{"formula": "PtSnO", "sg": "P3m1", "xc": "rVV10", "heat of formation [eV atom⁻¹]": -0.55}
{"formula": "MnCoPtNi", "sg": "Pmmm", "case": "+1.5% biaxial strain in the (001) plane, other dimensions held", "xc": "LDA", "magnetic moment per atom [Bohr magnetons per atom]": 1.45}
{"formula": "CGe2Si5", "sg": "P3m1", "case": "+0.75% shear strain between [11-20] and [1-100]", "xc": "OFR2", "density of states N(E) averaged over approximately E_F ± 0.2 eV [states/eV per atom]": 0.067}
{"formula": "hcp Ag", "sg": "P63/mmc", "case": "+2% biaxial strain in the (11-20) plane, other dimensions held", "xc": "v2-sregTM", "density of states N(E) averaged over approximately E_F ± 0.2 eV [states/eV per atom]": 0.286, "average Fermi velocity [10⁵ m/s]": 13.46}
{"formula": "Al3NP2", "sg": "P-4m2", "case": "-1.5% uniaxial strain along [001]", "xc": "HSE06", "calculated band gap E_g [eV]": 1.29}
{"formula": "BaCaZn2Ge2", "sg": "P-3m1", "xc": "HSE06", "calculated band gap E_g [eV]": 0.00}
{"formula": "MgZn2SeTe2", "sg": "Imm2", "xc": "N12-SX", "calculated band gap E_g [eV]": 2.24}
{"formula": "Sr2PbO4", "sg": "I4/mmm", "case": "on the lattice of Sr2GeO4", "xc": "HSE06", "average nearest-neighbor distance ⟨d_NN⟩ [Å]": 2.064, "average distance from the Pb site to its 6 nearest neighbors [Å]": 1.984}
{"formula": "L12 VPt3", "case": "-3% uniaxial strain along [001]", "experimental value": "unstrained VPt3 (Pm-3m): volume = 14.59 Å³/atom (diffraction)", "xc": "CHGNet 0.3.0 (machine-learned potential)", "cell volume per atom [Å^3/atom]": 15.0}
{"formula": "B3 burnt lime", "xc": "r2SCAN", "energy difference ΔE vs. the rock salt (B1) structure [meV/atom]": 248.9}
{"formula": "BaSrAsI", "sg": "R3m", "case": "+1.6% biaxial strain in the (11-20) plane", "xc": "PBEsol", "lowest optical phonon frequency at Γ (imaginary shown as negative) [cm^-1]": 49.13}
{"formula": "ScZr2Al", "sg": "I4/mmm", "xc": "r2SCAN+SOC", "cell volume per atom [Å^3/atom]": 21.1}
{"formula": "HfMo5", "sg": "P4/mmm", "xc": "PBEsol", "remark": "without LO-TO splitting", "highest phonon wavenumber at q = 0 (without LO–TO splitting) [cm^-1]": 269}
{"formula": "LaCuO3", "sg": "R-3c", "case": "+2.4% uniaxial strain along [0001]", "xc": "r2SCAN", "calculated band gap E_g [eV]": 0.00}
{"formula": "In3Ga2As5", "sg": "Imm2", "xc": "r2SCAN", "cell volume per atom [Å^3/atom]": 26.1}
{"formula": "mercuric molybdate", "sg": "C2/c", "case": "+2.4% uniaxial strain along [100]", "xc": "PBEsol", "lowest optical phonon frequency at Γ (imaginary shown as negative) [cm^-1]": 61.52, "mean high-frequency relative permittivity": 5.702, "static refractive index n(0) averaged over directions": 2.388}